DFT results

BiGa3Al2N6 (P3m1) was studied in PBE (remark: doubtful), where its density of states within about 0.4 eV of the Fermi energy equals 0.228 states/eV per atom.

NaCl-type HfC ((001) in-plane biaxial strain of -2%) was studied in PET-OMat-S (machine-learned potential), where its lowest optical-branch frequency at the BZ center (negative for an imaginary mode) equals 346.3 cm^-1.

Within PBE, PbGe7 (#121) is found to have a density of states within about 0.2 eV of the Fermi energy of 0.060 states/eV per atom.

TaCo3Li2O8 (#166) was studied in PBEsol, where its cell length a equals 5.770 Å, its lattice parameter c equals 13.87 Å, its ρ equals 6.225 g cm⁻³, its average nearest-neighbour interatomic distance equals 1.907 Å, its minimum first-shell distance around O equals 1.895 Å and its longest O–X distance (X = first-shell neighbor) equals 1.997 Å.

Within PBEsol, Cu2Ag2Co (#160) ((0001) in-plane biaxial strain of +1.5%) is found to have a density of states within about 0.2 eV of the Fermi energy of 0.636 states/eV per atom, a spin polarization around the Fermi energy of -52.59 %, a largest local spin magnetic moment μ_spin of 1.671 μ_B and an average in-plane stress (tensile positive) of 3.807 GPa.

Within PBEsol, a sheet of Hf2ZrS6 (+2% biaxial strain in its plane) is found to have a hole effective mass mh* harmonically averaged over directions of 0.249 m₀ and an average in-plane stress σ2D (+ tensile, − compressive) of 1.797 N/m.

Within r²SCAN, Al5CuCo (#8) is found to have a cell length a of 11.94 Å, a b of 2.696 Å, a lattice parameter c of 6.337 Å, a ρ of 4.323 g cm⁻³, an average nearest-neighbour interatomic distance of 2.508 Å and a conventional unit cell angle β of 104.3 deg.

Experiment gives Cu4Na2S3 (C2/m) a = 15.63, b = 3.86, c = 10.33 Å (diffraction, on the paper's own axes). Experiment gives unstrained Cu4Na2S3 (Ag4K2S3 type, C2/m) a density of 4.45 g/cm³ (single crystal, directly measured density). Within r²SCAN, Cu4Na2S3 (#12) ((010) in-plane biaxial strain of +1.2%) is found to have a cell length a of 16.16 Å, a b of 3.771 Å, a lattice parameter c of 10.32 Å, a ρ of 4.397 g cm⁻³, an average nearest-neighbour interatomic distance of 2.414 Å and a minimum first-shell distance around Cu of 2.255 Å.

BiAs (#160) was studied in PBEsol, where its atomic volume equals 27 A^3/atom.

CoFeB2 (#38) (+1% [100] uniaxial strain) was studied in PBE, where its atomic volume equals 8 A^3/atom.

Within PET-OMat-S (machine-learned potential), Ba2ScTaO6 (P4/mmm) (+0.5% biaxial strain in the (110) plane) is found to have an atomic volume of 15 A^3/atom.

Within PBEsol, SnZrMn2O6 (#146) (remark: doubtful) is found to have a hole effective mass mh* harmonically averaged over directions of 7.180 m₀.

NbTaAsP (#44) ((001) in-plane biaxial strain of +0.75%) was studied in r²SCAN, where its ⟨vF⟩ equals 3.606 10⁵ m/s, its E(ε) − E(0) equals 2.009 meV atom⁻¹ and its average in-plane stress (tensile positive) equals 2.687 GPa.

Measurements on unstrained SiO2 (amorphous, fused silica) find a band gap of 8.7 eV. Within PBEsol, SiO2 (#227) ((111) in-plane biaxial strain of +1%) is found to have a theoretical band gap Eg of 5.4 eV.

A nanosheet of WS2 (isotropic in-plane strain of +2%) was studied in SevenNet-0 (machine-learned potential) (remark: without LO-TO splitting), where its ω_max(Γ) equals 399 cm^-1.

Within HSE06, a nanosheet of HfSSe is found to have an E_vac − E_CBM of 4.8 eV.

Ta4B3 (R3m) was studied in PBE, where its ρ equals 13.43 g cm⁻³, its average nearest-neighbour interatomic distance equals 2.254 Å, its cell length a equals 3.264 Å, its lattice parameter c equals 30.41 Å and its ⟨dNN⟩ (B site, 6-fold coordination) equals 2.278 Å.

When unstrained Te2V2O9 (Fdd2) is measured, the volume is 13.21 Å³/atom (diffraction). Within PBEsol, Te2V2O9 (#43) ((001) in-plane biaxial strain of +3%) is found to have an atomic volume of 13 A^3/atom.

W2CuMgO8 (#3) was studied in TPSS, where its density of states within about 0.4 eV of the Fermi energy equals 0.190 states/eV per atom, its spin polarization around the Fermi energy equals -90.82 % and its largest local spin magnetic moment μ_spin equals 0.648 μ_B.

WTi (#65) (-3% [010] uniaxial strain) was studied in PBE, where its lowest optical-branch frequency at the BZ center (negative for an imaginary mode) equals 148.2 cm^-1.

SnSi7 (#146) was studied in RPBE, where its E_form equals 0.2 eV atom⁻¹.

Within PET-OMat-S (machine-learned potential), TaNb4CN4 (Amm2) (at 4 GPa) is found to have an atomic volume of 11 A^3/atom.

Within revPBE, a nanosheet of GeS (isotropic in-plane strain of +1.2%) (remark: doubtful) is found to have an electron effective mass m* of 0.70 m₀.

Within WC, HfTlCsF6 (#156) is found to have a single-crystal elastic constant C13 of 23.91 GPa, a single-crystal elastic constant C33 of 43.10 GPa and a single-crystal elastic constant C44 of 13.22 GPa.